Calculated properties

HISS+SOC gives AgAlBrCl3 [P1] a calculated smallest direct gap of 5.746 eV.
DFT (r2SCAN) gives lutetium orthovanadate [I41/a] (with the lattice vectors of ScVO4) a calculated band gap of 3.0 eV. Measurements on unstrained LuVO4 (I41/amd) find a band gap of 3.87 eV (luminescence excitation spectra).
RPA@r2SCAN gives B2PbSe4 [I422] an energy of formation of -0.3 eV/atom.
DFT (r2SCAN) predicts that Lu2MgZn [Fm-3m] has a volume of 23 Å³/atom.
DFT-PBEsol predicts that Al2CuPSe2 [I-4m2] has an elastic Debye temperature of 345.4 K.
hybrid DFT (HSE06) predicts that AlMg3Sc4 [P4/mmm] has an energy of formation of -0.2 eV/atom.
PET-OMAD-S (machine-learned potential) predicts that MgO2Zn [P4/mmm] (uniaxial strain ε = -1% along [110]) has an energy relative to the unstrained cell of 0.597 meV/atom and a uniaxial stress, positive in tension of -2.038 GPa.
HSE03 predicts that Ga2Ru [Fddd] (at a pressure of 3 GPa) has a calculated band gap of 0.4 eV. Measurements on Ga2Ru (Fddd) at ambient pressure find a band gap of 0.42 eV (thermal gap).
DFT-PBEsol predicts that Rh9Ti2V [P-3m1] has an energy of formation of -0.6 eV/atom.
hybrid DFT (HSE06) predicts that NaPS2 [C2/c] has a calculated band gap of 2.1 eV.
PBEsol+SOC predicts that MgLa2YN [P4/mmm] (on the lattice of MgLa2InN) has a density of states within about 0.2 eV of the Fermi level of 1.092 states/eV per atom.
DFT (r2SCAN) gives Al2Ga3P4Sb [R3m] a volume of 22 Å³/atom.